formula & space group & case & lab value & functional & remark & net magnetization [μ_B/atom] \\
\hline
tetragonal europium titanate & - & - & saturation moment per atom 1.346 μB (perovskite, slightly tetragonal at low temperature, powder, SQUID magnetometry) & PBE+U & - & 0.00 \\
Cr₂Co₂Ba₄O₉ & No. 42 & - & - & DFT-r2SCAN & - & 0.00 \\
rutile manganese(II) fluoride & No. 136 & - & - & AM05 & not the ground state & 1.67 \\
PtFe₄ & No. 166 & fixed Fe₄Co cell & - & DFT-PBEsol & - & 2.12 \\
VMg₃O₄ & No. 221 & - & - & revPBE & - & 0.00 \\
Tb3Al & Pm-3m & +2% uniaxial strain along [111], other dimensions held & - & DFT-PBE & - & 4.47 \\
NiO & Fm-3m & - & - & DFT-PBEsol & not the ground state & 0.57 \\
MnFe2Pt2Co7 & Pmm2 & +4.5% shear strain between [100] and [010] & - & BLYP & - & 1.71 \\
PtFe & Pm-3m & on the lattice of NiFe & unstrained PtFe (P4/mmm): saturation moment per atom 1.7 μB (magnetization) & MS2 & - & 1.22 \\
Re₂CsO₆ & No. 227 & - & - & TPSS & - & 0.26 \\
MnIrKAs₂ & No. 119 & - & - & DFT-PBE & - & 0.39 \\
Co₂Na₁₁K₃O₉ & No. 143 & - & - & PBE+U & - & 0.24 \\
MnCo6Pt & P4/mmm & +0.75% biaxial strain in the (100) plane & - & DFT-r2SCAN & - & 1.85 \\
Co2Cu & I4/mcm & - & - & DFT-PBE & - & 1.11 \\
Mn3TeO6 & R-3 & +1% uniaxial strain along [11-20] & - & DFT-PBEsol & - & 1.50 \\
Pd3Ni2Sb2 & Ibam & - & - & DFT-PBE & - & 0.00 \\
BiGaFe₆ & No. 187 & FM spin arrangement & - & PW91 & - & 1.63 \\
Heusler VCo₂Si & - & fixed Co₂FeSi cell & - & DFT-PBE & - & 0.72 \\
Ni₆CoMn & No. 123 & +2% strain along [001], no Poisson relaxation & - & DFT-PBEsol & - & 1.09 \\
NbFeSn₂O₆ & No. 123 & - & - & HSEsol & - & 0.50 \\
MnFeAlO4 & Pnma & - & - & DFT-r2SCAN & - & 0.00 \\
gupeiite (triiron silicide) & - & - & saturation moment per atom 1.15 μB (D0_3, polycrystal, 300 K, MPMS magnetometry) & DFT-PBE & - & 1.25 \\
Ni₂Ca₄O₇ & No. 64 & - & - & DFT-r2SCAN & - & 0.15 \\
Li2MnF5 & C2/c & +1% uniaxial strain along [010] & - & PBEsol+U & not the ground state & 0.50 \\
Hf₂MoTi & No. 225 & - & - & revPBE & - & 0.00 \\
SnVSe₄ & No. 164 & -1.5% strain applied along the [112̄0] axis & - & PBE+D3(BJ) & - & 0.18 \\
MnFePtNi9 & P4mm & +2% biaxial strain in the (110) plane & - & revPBE & - & 1.02 \\
WFe₂Sr₃O₉ & No. 194 & - & - & PBE+U & - & 0.00 \\
Mn₄O₃S₃ & No. 155 & +3% isotropic strain within the (0001) plane & - & DFT-r2SCAN & - & 0.00 \\
V3Sb2Se3 & P-62m & on the lattice of V3As2Se3 & - & DFT-PBEsol & - & 0.38 \\
V₂Nb₃N₅ & No. 12 & - & - & DFT-HSE06 & not the ground state & 0.35 \\
TlFeZrF7 & Cmcm & - & - & PBE+U & - & 0.40 \\